Computed values

With r2SCAN+rVV10, we obtain for ThTe$_{3}$ (thorium tritelluride) [No. 11] a lattice thermal conductivity along a at 300 K by the Boltzmann equation in r2SCAN of 2.20 W/(m K), a lattice thermal conductivity along b at 300 K by the Boltzmann equation in r2SCAN of 2.83 W/(m K), a lattice thermal conductivity along c at 300 K by the Boltzmann equation in r2SCAN of 0.55 W/(m K), a free path beyond which half of the heat is carried at 300 K by the Boltzmann equation in r2SCAN of 27.6 nm, a mean lattice thermal conductivity with one isotope of each element at 300 K by the Boltzmann equation in r2SCAN of 1.87 W/(m K) and a share of the heat-carrying phonons' scattering that is by four-phonon collisions at 300 K by the Boltzmann equation in r2SCAN of 18.3 %.
Calculations on Cu2InAlO4 [P-3m1] with r²SCAN yield a lattice thermal conductivity along a at 300 K by the Boltzmann equation in r2SCAN of 12.48 W/(m K), a lattice thermal conductivity along b at 300 K by the Boltzmann equation in r2SCAN of 12.48 W/(m K), a lattice thermal conductivity along c at 300 K by the Boltzmann equation in r2SCAN of 22.86 W/(m K), a free path beyond which half of the heat is carried at 300 K by the Boltzmann equation in r2SCAN of 72.9 nm, a mean lattice thermal conductivity with one isotope of each element at 300 K by the Boltzmann equation in r2SCAN of 16.19 W/(m K) and a share of the heat-carrying phonons' scattering that is by four-phonon collisions at 300 K by the Boltzmann equation in r2SCAN of 10.9 %.
With r²SCAN, we obtain for lithium oxide bromide antiperovskite a lattice thermal conductivity along a at 300 K by the Boltzmann equation in r2SCAN of 5.11 W/(m K), a lattice thermal conductivity along b at 300 K by the Boltzmann equation in r2SCAN of 5.11 W/(m K), a lattice thermal conductivity along c at 300 K by the Boltzmann equation in r2SCAN of 5.11 W/(m K), a free path beyond which half of the heat is carried at 300 K by the Boltzmann equation in r2SCAN of 19.2 nm, a mean lattice thermal conductivity with one isotope of each element at 300 K by the Boltzmann equation in r2SCAN of 5.21 W/(m K) and a share of the heat-carrying phonons' scattering that is by four-phonon collisions at 300 K by the Boltzmann equation in r2SCAN of 15.3 %.
With r²SCAN, we obtain for olivine-type Mg$_{2}$SiS$_{4}$ a lattice thermal conductivity along a at 300 K by the Boltzmann equation in r2SCAN of 3.21 W/(m K), a lattice thermal conductivity along b at 300 K by the Boltzmann equation in r2SCAN of 4.30 W/(m K), a lattice thermal conductivity along c at 300 K by the Boltzmann equation in r2SCAN of 6.55 W/(m K), a free path beyond which half of the heat is carried at 300 K by the Boltzmann equation in r2SCAN of 29.3 nm, a mean lattice thermal conductivity with one isotope of each element at 300 K by the Boltzmann equation in r2SCAN of 4.77 W/(m K) and a share of the heat-carrying phonons' scattering that is by four-phonon collisions at 300 K by the Boltzmann equation in r2SCAN of 6.0 %.
Calculations on CaPb$_{3}$Te$_{4}$ [No. 65] with r2SCAN+rVV10 yield a lattice thermal conductivity along a at 300 K by the Boltzmann equation in r2SCAN of 1.47 W/(m K), a lattice thermal conductivity along b at 300 K by the Boltzmann equation in r2SCAN of 1.38 W/(m K), a lattice thermal conductivity along c at 300 K by the Boltzmann equation in r2SCAN of 1.60 W/(m K), a free path beyond which half of the heat is carried at 300 K by the Boltzmann equation in r2SCAN of 13.5 nm, a mean lattice thermal conductivity with one isotope of each element at 300 K by the Boltzmann equation in r2SCAN of 1.49 W/(m K) and a share of the heat-carrying phonons' scattering that is by four-phonon collisions at 300 K by the Boltzmann equation in r2SCAN of 14.6 %.
With r²SCAN, we obtain for stannite Cu$_{2}$BeSnS$_{4}$ a lattice thermal conductivity along a at 300 K by the Boltzmann equation in r2SCAN of 7.24 W/(m K), a lattice thermal conductivity along b at 300 K by the Boltzmann equation in r2SCAN of 7.24 W/(m K), a lattice thermal conductivity along c at 300 K by the Boltzmann equation in r2SCAN of 6.88 W/(m K), a free path beyond which half of the heat is carried at 300 K by the Boltzmann equation in r2SCAN of 124.6 nm, a mean lattice thermal conductivity with one isotope of each element at 300 K by the Boltzmann equation in r2SCAN of 7.21 W/(m K) and a share of the heat-carrying phonons' scattering that is by four-phonon collisions at 300 K by the Boltzmann equation in r2SCAN of 13.0 %.
Calculations on ScGeTe$_{4}$ [No. 36] with r2SCAN+D4 (remark: without scattering by electrons; metallic, and in good metals electrons carry most of the heat; the lattice part leaves out scattering by electrons, so may be too high) yield a lattice thermal conductivity along a at 300 K by the Boltzmann equation in r2SCAN of 3.25 W/(m K), a lattice thermal conductivity along b at 300 K by the Boltzmann equation in r2SCAN of 0.47 W/(m K), a lattice thermal conductivity along c at 300 K by the Boltzmann equation in r2SCAN of 1.02 W/(m K), a mean lattice thermal conductivity with one isotope of each element at 300 K by the Boltzmann equation in r2SCAN of 1.60 W/(m K) and a lattice thermal conductivity in its best direction at 300 K by the Boltzmann equation in r2SCAN of 3.25 W/(m K).
Experiment gives LiNbO3 (R3c) a thermal conductivity of 4.5 W/(m K) (single crystal, in the basal plane, 300 K) and a thermal conductivity of 4.4 W/(m K) (single crystal, along c, 300 K). With r²SCAN, we obtain for ferroelectric LN a lattice thermal conductivity along a at 300 K by the Boltzmann equation in r2SCAN of 4.12 W/(m K), a lattice thermal conductivity along b at 300 K by the Boltzmann equation in r2SCAN of 4.12 W/(m K), a lattice thermal conductivity along c at 300 K by the Boltzmann equation in r2SCAN of 5.51 W/(m K), a free path beyond which half of the heat is carried at 300 K by the Boltzmann equation in r2SCAN of 13.6 nm, a mean lattice thermal conductivity with one isotope of each element at 300 K by the Boltzmann equation in r2SCAN of 4.60 W/(m K) and a share of the heat-carrying phonons' scattering that is by four-phonon collisions at 300 K by the Boltzmann equation in r2SCAN of 7.9 %.
With r²SCAN, we obtain for CsTbTe4 [P4/nbm] a lattice thermal conductivity along a at 300 K by the Boltzmann equation in r2SCAN of 1.24 W/(m K), a lattice thermal conductivity along b at 300 K by the Boltzmann equation in r2SCAN of 1.24 W/(m K), a lattice thermal conductivity along c at 300 K by the Boltzmann equation in r2SCAN of 0.46 W/(m K), a free path beyond which half of the heat is carried at 300 K by the Boltzmann equation in r2SCAN of 19.6 nm, a mean lattice thermal conductivity with one isotope of each element at 300 K by the Boltzmann equation in r2SCAN of 0.99 W/(m K) and a share of the heat-carrying phonons' scattering that is by four-phonon collisions at 300 K by the Boltzmann equation in r2SCAN of 7.2 %.
In experiments on CuGaTe2 (I-42d), the thermal conductivity is 6.7 W/(m K) (300 K, less the electrons' part, lattice part). With r2SCAN+rVV10, we obtain for chalcopyrite copper gallium ditelluride [No. 122] a lattice thermal conductivity along a at 300 K by the Boltzmann equation in r2SCAN of 13.16 W/(m K), a lattice thermal conductivity along b at 300 K by the Boltzmann equation in r2SCAN of 13.16 W/(m K), a lattice thermal conductivity along c at 300 K by the Boltzmann equation in r2SCAN of 13.14 W/(m K), a free path beyond which half of the heat is carried at 300 K by the Boltzmann equation in r2SCAN of 193.6 nm, a mean lattice thermal conductivity with one isotope of each element at 300 K by the Boltzmann equation in r2SCAN of 13.42 W/(m K) and a share of the heat-carrying phonons' scattering that is by four-phonon collisions at 300 K by the Boltzmann equation in r2SCAN of 16.0 %.
With r2SCAN+rVV10, we obtain for Ca$_{2}$SBr$_{2}$ [No. 164] a lattice thermal conductivity along a at 300 K by the Boltzmann equation in r2SCAN of 6.04 W/(m K), a lattice thermal conductivity along b at 300 K by the Boltzmann equation in r2SCAN of 6.04 W/(m K), a lattice thermal conductivity along c at 300 K by the Boltzmann equation in r2SCAN of 0.94 W/(m K), a free path beyond which half of the heat is carried at 300 K by the Boltzmann equation in r2SCAN of 33.4 nm, a mean lattice thermal conductivity with one isotope of each element at 300 K by the Boltzmann equation in r2SCAN of 4.40 W/(m K) and a share of the heat-carrying phonons' scattering that is by four-phonon collisions at 300 K by the Boltzmann equation in r2SCAN of 9.1 %.
Calculations on Mg7SiN6 [Ibam] with r²SCAN yield a lattice thermal conductivity along a at 300 K by the Boltzmann equation in r2SCAN of 8.81 W/(m K), a lattice thermal conductivity along b at 300 K by the Boltzmann equation in r2SCAN of 8.91 W/(m K), a lattice thermal conductivity along c at 300 K by the Boltzmann equation in r2SCAN of 7.33 W/(m K), a free path beyond which half of the heat is carried at 300 K by the Boltzmann equation in r2SCAN of 52.2 nm, a mean lattice thermal conductivity with one isotope of each element at 300 K by the Boltzmann equation in r2SCAN of 8.45 W/(m K) and a share of the heat-carrying phonons' scattering that is by four-phonon collisions at 300 K by the Boltzmann equation in r2SCAN of 8.7 %.
Calculations on double perovskite strontium aluminum tantalate [No. 225] with r²SCAN yield a lattice thermal conductivity along a at 300 K by the Boltzmann equation in r2SCAN of 9.20 W/(m K), a lattice thermal conductivity along b at 300 K by the Boltzmann equation in r2SCAN of 9.20 W/(m K), a lattice thermal conductivity along c at 300 K by the Boltzmann equation in r2SCAN of 9.20 W/(m K), a free path beyond which half of the heat is carried at 300 K by the Boltzmann equation in r2SCAN of 7.0 nm, a mean lattice thermal conductivity with one isotope of each element at 300 K by the Boltzmann equation in r2SCAN of 9.22 W/(m K) and a share of the heat-carrying phonons' scattering that is by four-phonon collisions at 300 K by the Boltzmann equation in r2SCAN of 15.6 %.
With r²SCAN, we obtain for Ca2MnTiO6 [P21/c] (remark: without scattering by spins) a lattice thermal conductivity along a at 300 K by the Boltzmann equation in r2SCAN of 6.71 W/(m K), a lattice thermal conductivity along b at 300 K by the Boltzmann equation in r2SCAN of 6.61 W/(m K), a lattice thermal conductivity along c at 300 K by the Boltzmann equation in r2SCAN of 7.02 W/(m K), a mean lattice thermal conductivity with one isotope of each element at 300 K by the Boltzmann equation in r2SCAN of 6.90 W/(m K) and a lattice thermal conductivity in its best direction at 300 K by the Boltzmann equation in r2SCAN of 7.31 W/(m K).
With r²SCAN, we obtain for orthorhombic Y$_{2}$TiO$_{5}$ a lattice thermal conductivity along a at 300 K by the Boltzmann equation in r2SCAN of 6.30 W/(m K), a lattice thermal conductivity along b at 300 K by the Boltzmann equation in r2SCAN of 10.68 W/(m K), a lattice thermal conductivity along c at 300 K by the Boltzmann equation in r2SCAN of 6.66 W/(m K), a free path beyond which half of the heat is carried at 300 K by the Boltzmann equation in r2SCAN of 58.9 nm, a mean lattice thermal conductivity with one isotope of each element at 300 K by the Boltzmann equation in r2SCAN of 7.90 W/(m K) and a share of the heat-carrying phonons' scattering that is by four-phonon collisions at 300 K by the Boltzmann equation in r2SCAN of 2.9 %.
With r²SCAN, we obtain for Zn$_{2}$SnSiN$_{4}$ [No. 31] a lattice thermal conductivity along a at 300 K by the Boltzmann equation in r2SCAN of 40.21 W/(m K), a lattice thermal conductivity along b at 300 K by the Boltzmann equation in r2SCAN of 32.32 W/(m K), a lattice thermal conductivity along c at 300 K by the Boltzmann equation in r2SCAN of 41.22 W/(m K), a free path beyond which half of the heat is carried at 300 K by the Boltzmann equation in r2SCAN of 381.9 nm, a mean lattice thermal conductivity with one isotope of each element at 300 K by the Boltzmann equation in r2SCAN of 41.03 W/(m K) and a share of the heat-carrying phonons' scattering that is by four-phonon collisions at 300 K by the Boltzmann equation in r2SCAN of 3.8 %.